DFT results

DFT-LDA gives InTi4NiSe8 (F-43m) (on the lattice of InCr4NiSe8) a net magnetic moment of 0.07 μB per atom.

hybrid DFT (HSE06) gives half-Heusler ErNiSb (+2% (110) biaxial strain, out-of-plane dimension fixed) a net magnetic moment of 1.00 μB per atom.

DFT (PBEsol) predicts that Mn₅Ga₆ (Immm) has a net magnetic moment of 1.06 μB per atom.

hybrid DFT (HSE06) gives Fe₂CoPd₃ (P2/m) a net magnetic moment of 1.66 μB per atom.

OFR2 predicts that HfMnAu₆ (C2/m) (+3.6% strain applied along the [010] axis) has a net magnetic moment of 0.54 μB per atom.

hybrid DFT (HSE06) gives Co4AgFe (Pmm2) a net magnetic moment of 1.79 μB per atom.

hybrid DFT (HSE06) predicts that Mg₂MoInO₆ (R3) (ε_biax = +2% in the (0001) plane) has a net magnetic moment of 0.10 μB per atom.

DFT (r2SCAN) predicts that EuNi4Sb2 (R-3m) has a net magnetic moment of 1.01 μB per atom.

optB86b-vdW gives PuRu₂Si₂ (Fmmm) (ε_biax = +2.4% in the (001) plane) (remark: not the ground state) a net magnetic moment of 0.00 μB per atom.

DFT (r2SCAN) predicts that CoPtAgAl₃ (I4/mmm) (in the CoNiAgAl₃ lattice) has a net magnetic moment of 0.19 μB per atom.

DFT (r2SCAN) predicts that RbCuMnTe2 (I-4m2) (-1.2% uniaxial strain along [001]) has a net magnetic moment of 1.00 μB per atom.

DFT (r2SCAN) gives Ba₂Cu₂Cr₂TeS₅ (Pm) a net magnetic moment of 0.50 μB per atom.

DFT (PBEsol) predicts that MgTaCo₄Ga₂ (P4/mmm) (uniaxially strained by +2.25% along [110], zero transverse strain) has a net magnetic moment of 0.14 μB per atom.

HISS predicts that Sc₈Mn₃SnN₂ (Amm2) has a net magnetic moment of 0.62 μB per atom.

DFT (PBEsol) gives MnFe5Pt2 (I4/mmm) a net magnetic moment of 2.10 μB per atom.

DFT (PBEsol) gives FePt₁₂In₃ (P4/mmm) a net magnetic moment of 0.28 μB per atom.

DFT (PBEsol) gives MnCu₂Ga (F4̄3m) a net magnetic moment of 0.82 μB per atom.

DFT (PBEsol) predicts that CoAu₂SnIn (P3m1) (in the ferromagnetic phase) has a net magnetic moment of 0.18 μB per atom.

DFT (r2SCAN) gives FeNb₂TeS₅ (Cm) a net magnetic moment of 0.27 μB per atom.

HSE12s gives Sr₂CaRuO₆ (I4/m) a net magnetic moment of 0.20 μB per atom.

DFT (PBEsol) predicts that MnCu₄Al₅ (P4/mmm) (ε_biax = -2.25% in the (100) plane) has a net magnetic moment of 0.10 μB per atom.

DFT-LDA predicts that Sr₃MnN₃ (Cmcm) has a net magnetic moment of 0.00 μB per atom.

hybrid DFT (HSE06) predicts that SiMnSe₄ (C2/m) has a net magnetic moment of 0.50 μB per atom.

DFT (r2SCAN) gives Ti4CoCu8Al3 (P4/mmm) (-1.6% biaxial strain in the (001) plane) a net magnetic moment of 0.33 μB per atom.

AM05 predicts that hcp Co (P63/mmc) (spins 90° spiral) has a net magnetic moment of 0.00 μB per atom. When Co (P63/mmc) is measured, the saturation moment per atom is 1.72 μB (single crystal, Magnetization curves down to 2.4 K).

DFT (r2SCAN) predicts that Ni5Ge (C2/m) (+2% biaxial strain in the (100) plane) has a net magnetic moment of 0.29 μB per atom.

hybrid DFT (HSE06) gives Hf₅Mn₄Cu (P4/mmm) (-2.4% strain applied along the [110] axis) a net magnetic moment of 0.46 μB per atom.

DFT (r2SCAN) gives CoPd4Ni2Au (P4mm) a net magnetic moment of 0.63 μB per atom.

hybrid DFT (HSE06) predicts that Mn₃Pb (P6₃/mmc) (at a pressure of 2 GPa) has a net magnetic moment of 3.20 μB per atom.

DFT (r2SCAN) gives Hf₂CrMn (Fm3̄m) (uniaxially strained by -3% along [111], zero transverse strain) a net magnetic moment of 0.69 μB per atom.

DFT (PBEsol) predicts that Rb₂MoOCl₅ (I4mm) (ε_biax = +2% in the (110) plane) has a net magnetic moment of 0.11 μB per atom.

hybrid DFT (HSE06) gives CuAl₂O₄ spinel (uniaxially strained by +1% along [001], zero transverse strain) a net magnetic moment of 0.14 μB per atom.